{"compound": "L12 ScAl3", "space_group": "Pm-3m", "system": "at 5 GPa", "method": "PBEsol", "compression modulus [GPa]": 112, "observed": "ScAl3 (L12 ordered cubic, Pm-3m) at ambient pressure: bulk modulus = 91.5 GPa (298 K)"}
{"compound": "HfN4Zr3", "space_group": "Cmmm, No. 65", "method": "PET-OMat-S (machine-learned potential)", "ΔH_f [eV/atom]": -1.82}
{"compound": "CuS2Sb", "space_group": "P3m1, No. 156", "method": "PET-MAD-S 1.6 (machine-learned potential)", "remark": "without LO-TO splitting", "highest-frequency Γ mode without LO–TO splitting [1/cm]": 326, "observed": "CuS2Sb (chalcostibite, Pnma): highest zone-centre phonon = 335 cm⁻¹ (film, Raman)"}
{"compound": "D019 SnTi3", "space_group": "P6_3/mmc, No. 194", "method": "r²SCAN+SOC", "near-Fermi-level density of states (DOS, window half-width ≈ 0.2 eV) [states/eV per atom]": 0.970}
{"compound": "cubic F2Pb", "method": "PBE", "remark": "without LO-TO splitting", "highest-frequency Γ mode without LO–TO splitting [1/cm]": 238, "observed": "highest zone-centre phonon = 257 cm⁻¹ (300 K, Raman scattering)"}
{"compound": "SeZn", "space_group": "Cmc2_1, No. 36", "method": "Stillinger-Weber (force field)", "atomic volume [A^3/atom]": 22.8, "observed": "SeZn (F-43m): volume = 22.55 Å³/atom (diffraction)"}
{"compound": "MoNbNiW", "space_group": "F-43m, No. 216", "method": "PBE", "theoretical band gap [eV]": 0.00}
{"compound": "CTi", "space_group": "Fm-3m, No. 225", "system": "cell parameters taken from ZrC", "method": "PBEsol", "avg. NN distance r_NN [angstrom]": 2.336, "mean distance d_avg of the 6 nearest atoms from the Ti site [angstrom]": 2.336}